CaGaN [P4/nmm] by PBEsol -> room-temperature resistivity 13.1 uOhm cm
Hf1 N3 Zr2 [I4/mmm, No. 139] by r2SCAN -> ρ × λ parallel to the c axis 15.29 10⁻¹⁶ Ω m²
fluorite-type strontium chloride [Fm-3m, No. 225], ε_biax = +2% in the (001) plane by GW (G₀W₀@LDA) -> theoretical E_g^dir 7.822 eV; vs experiment: unstrained SrCl2 (Fm-3m): band gap = 7.5 eV (Cl K and L2)
rock-salt magnesium selenide [Fm-3m, No. 225], applied [110]–[001] shear of +5.4% by PBEsol -> longitudinal sound velocity v_l (polycrystalline) 5.410 km s⁻¹, aggregate shear-wave velocity V_S 3.229 km s⁻¹, Θ_D (elastic) 390.6 K